Computed values

[HSE] Ruddlesden–Popper Sr4Ti3O10, Y-on-Sr substitution (9-fold site), 25% Y (remark: doubtful: the moment doesn't fit the electron count, so bands are partly filled on this k-mesh): calculated widest gap near the Fermi level = 2.843 eV, calculated gap between filled and empty levels = 0.000 eV, net spin moment of the cell = 0.778 μB, largest spin moment on one atom = 0.383 μB; vs observed: Sr4Ti3O10 (I4/mmm): band gap = 3.39 eV (film, 49.3 nm, in the basal plane, ellipsometry and reflectivity)
[GGA-PBEsol] monoclinic HgAlGaSe2 (mercury aluminum gallium selenide) in C2/m: longitudinal speed of sound in a polycrystal = 2.429 km/s, transverse speed of sound in a polycrystal = 1.331 km/s, elastic Debye temperature = 148.2 K
[GGA-PBEsol] monoclinic NbB3 (niobium boride) in C2/c: energy of formation = -0.55 eV/atom
[GGA-PBEsol] NaLiBa2H6 in P4/mmm, Ca substituting for Na, 1 in 4: substitution energy = 0.08 eV
[PET-MAD-S 1.6 (machine-learned potential)] Cd4ZnSSe4 in R3m, (11-20) surface, 4.2 Å film: surface energy = 0.31 J/m2
[GGA-PBEsol] tetragonal Mg4Bi2N (magnesium bismuth nitride) in I4/mmm, (100) surface plane, 4.3 Å film (remark: doubtful): work function = 4.24 eV
[PET-OMAD-S (machine-learned potential)] ScRh2Si2 in I4/mmm: lowest optical phonon at the zone centre (negative if imaginary) = 152.1 cm⁻¹
[r²SCAN] rhombohedral Rh2Co4Pt intermetallic in R3m: calculated band gap = 0.00 eV
[rev-vdW-DF2] L12 TiPt3 in Pm-3m: density of states within about 0.4 eV of the Fermi level = 0.784 states/eV per atom
[r2SCAN+D3(BJ)-ATM] orthorhombic ZrMo2B4 (zirconium molybdenum boride) in Immm, (010) surface plane, 8.2 Å film: work function = 4.52 eV
[PET-MAD-S 1.6 (machine-learned potential)] Cu7Au in P-6m2: volume = 12.3 Å³/atom
[GGA-PBEsol] rhombohedral AuIn2Sn2Sb (gold indium tin antimonide) in R-3m, (11-20) surface plane, 5.4 Å film (remark: doubtful): density of states within about 0.2 eV of the Fermi level = 0.574 states/eV per atom
[r²SCAN] Sr2N2F in C2/c: energy of formation = -1.72 eV/atom
[PET-OMat-S (machine-learned potential)] SrSe3 in P-421m: energy of formation = -0.95 eV/atom
[HLE17] monoclinic CoCl3 (cobalt chloride) in C2/m, two-dimensional structure, 3 layers: calculated band gap = 1.60 eV
[PET-OMAD-S (machine-learned potential)] orthorhombic ordered Hf1.5Ti1.5Al0.5In0.5 in Pmm2: volume = 18.8 Å³/atom
[HSE] Zr2AuAg in I4/mmm, Cd substituting for Ag, 1 in 8: substitution energy = -0.21 eV
[GGA-PBEsol] orthorhombic VCoAs (vanadium cobalt arsenide) in Pnma, (001) surface plane, 3.4 Å film: surface energy = 1.98 J/m2
[r²SCAN] tetragonal AgAl3In2Se8 (silver aluminum indium selenide) in P-4: hole mass (harmonic mean over directions) = 0.993 m_e, shear modulus (Hill average) = 17.27 GPa, Young's modulus (Hill average) = 44.26 GPa, energy of mixing from AgIn5Se8 and AgAl5Se8 in the P-42m structure = -3.461 meV/atom, Poisson's ratio (Hill average) = 0.282, longitudinal speed of sound in a polycrystal = 3.486 km/s
[optB88-vdW] CaRhGa3 in I4mm, (100) surface, 8.4 Å film: density of states within about 0.2 eV of the Fermi level = 0.565 states/eV per atom
[HSE] RbNa2AcI6 in R3, neutral Na vacancy (site 2 of 2), 30-atom cell, from the pure elements (remark: doubtful: it includes the strain energy of another functional's geometry): defect formation energy = 4.27 eV
[HSE] orthorhombic Ca6Zn5Sn intermetallic in Immm: density of states within about 0.4 eV of the Fermi level = 0.463 states/eV per atom
[HSE12s+SOC] monoclinic Ca3PdCu intermetallic in P21/m, (010) surface plane, 6.3 Å film: density of states within about 0.2 eV of the Fermi level = 0.523 states/eV per atom
[HSE] Ta2GeO6 in Cc, Sn substituting for Ge, 1 in 4: calculated widest gap near the Fermi level = 3.286 eV, calculated gap between filled and empty levels = 3.286 eV